AgCu<sub>3</sub>Zn<sub>4</sub> [P4/mmm, No. 123] (+0.75% uniaxial strain along [001]) was studied in r2SCAN, where its DOS within ~0.2 eV of E<sub>F</sub> equals 0.238 states/eV per atom.

La2Hf2O5Se2 [I4/mmm] (+1.5% biaxial strain in the (001) plane) was studied in r2SCAN, where its direction-averaged hole mass m<sub>h</sub> (harmonic mean) equals 0.602 mₑ, its energy difference ΔE with respect to the unstrained lattice equals 5.432 meV/atom and its average in-plane stress (tensile positive) equals 3.244 GPa.

Within LAK, TiP-type HfAs is found to have an average volume per atom of 20 A^3/atom.

Within LDA, CoPd<sub>3</sub> [P6<sub>3</sub>/mmc, No. 194] is found to have a magnetization M of 0.8 μB/atom. As measured, CoPd3 (alloy, Fm-3m) has a saturation moment per atom of 0.85 μB (magnetic induction).

Fe<sub>2</sub>MnNi<sub>5</sub> [Pmmm, No. 47] was studied in r2SCAN (remark: doubtful: it includes the strain energy of another functional's geometry), where its enthalpy of formation equals -0.1 eV atom⁻¹.

InGa<sub>5</sub>B<sub>2</sub>P<sub>8</sub> [R3m, No. 160] (+0.8% uniaxial strain along [0001]) was studied in PET-OMAD-S (machine-learned potential), where its energy difference ΔE with respect to the unstrained lattice equals 0.682 meV/atom and its uniaxial stress (+ tensile, − compressive) equals 1.442 GPa.

Within SevenNet-l3i5+D3(BJ) (machine-learned potential), C<sub>14</sub>H<sub>14</sub>N<sub>4</sub>O<sub>4</sub> [P-1, No. 2] (remark: doubtful: it relaxed to a cell whose proportions differ from the given one's by over 8%) is found to have an enthalpy of formation of -0.3 eV atom⁻¹.

Within rVV10, C<sub>4</sub>H<sub>4</sub>FN<sub>3</sub>O [P2<sub>1</sub>/c, No. 14] is found to have a direction-averaged hole mass m<sub>h</sub> (harmonic mean) of 2.865 mₑ.